{"compound": "T2-MgAl₂C₂", "method": "G0W0@r2SCAN", "calculated fundamental band gap from G₀W₀ [eV]": 2.79}
{"compound": "orthorhombic CuIrO₄", "space_group": "Cmmm", "system": "neutral V_{O} defect", "method": "DFT-r2SCAN", "total magnetic moment difference (cell with one vacancy minus perfect cell) [Bohr magnetons]": 0.28}
{"compound": "Y3SiN2", "space_group": "P63/mmc", "system": "(21-30) surface", "method": "DFT-r2SCAN", "surface formation energy [J m-2]": 1.2}
{"compound": "MgZn2O3", "space_group": "Immm", "method": "DFT-HSE06", "calculated Eg [eV]": 2.1, "lab value": "MgZn2O3 (alloy, P63mc): band gap = 3.99 eV (film, optical transmission)"}
{"compound": "tetragonal Cu₂BeSnTe₄", "space_group": "I4̄2m", "system": "elements: metals", "method": "r2SCAN+rVV10", "lowest formation energy of an AB + BA antisite defect pair [eV]": 0.13}
{"compound": "sillenite Bi₁₂GaO₂₀", "system": "(110) surface plane", "method": "DFT-r2SCAN", "r2SCAN E_ads(H₂O, molecular) [eV]": -0.71}
{"compound": "rhombohedral BiGeTe₃", "space_group": "R3̄", "system": "neutral V_{Te} defect, in the tellurium-rich limit", "method": "r2SCAN+D4", "E_f [eV]": 1.2}
{"compound": "monoclinic Tl₃PbBi", "space_group": "C2/m", "system": "(100) surface plane", "method": "r2SCAN+rVV10", "electron work function [eV]": 3.7}